Calculated properties

When BaY2CuO5 (Pnma) is calculated with HSEsol (remark: of the electrons alone, at long wavelengths), the refractive index is 2.06 and the birefringence is 0.0569.

We ran HSE06+D3 on NdPO4 (P21/c) (remark: of the electrons alone, at long wavelengths) and found that its refractive index is 1.79 and its birefringence is 0.0627. When it is measured, the refractive index is 1.793 (monazite, at 589 nm, least principal value, natural mineral).

When Ag$_2$Mo$_2$O$_7$ (P$\bar{1}$, triclinic) is calculated with PBEsol (remark: of the electrons alone, at long wavelengths), the refractive index is 2.57 and the birefringence is 0.320.

We ran PBE on 6H-perovskite Ba$_3$ZnSb$_2$O$_9$ (remark: of the electrons alone, at long wavelengths) and found that its refractive index is 2.09 and its birefringence is 0.0439.

We ran HSE06 on scheelite-type NaIO$_4$ (I4$_1$/a, tetragonal) (remark: of the electrons alone, at long wavelengths) and found that its refractive index is 1.65 and its birefringence is 0.0365. Experiment gives NaIO4 (I41/a) a refractive index of 1.743 (H0_4, tetragonal, at 589 nm, along c).

We ran RPBE on CdIn$_2$S$_4$ (Fd$\bar{3}$m, cubic) (remark: of the electrons alone, at long wavelengths) and found that its refractive index is 2.68 and its birefringence is 0.000. Measurements on it find a refractive index of 2.55.

When α-KNO$_3$ (Pnma, orthorhombic) is calculated with HSE06+D3 (remark: of the electrons alone, at long wavelengths), the refractive index is 1.43 and the birefringence is 0.156. As measured, it has a refractive index of 1.335 (at 589 nm, lower of two listed indices) and a size of the birefringence of 0.172 (niter, single crystal, at 589 nm).

When SrGa$_2$O$_4$ (P2$_1$/c, monoclinic) is calculated with r2SCAN0 (remark: of the electrons alone, at long wavelengths), the refractive index is 1.71 and the birefringence is 0.0355.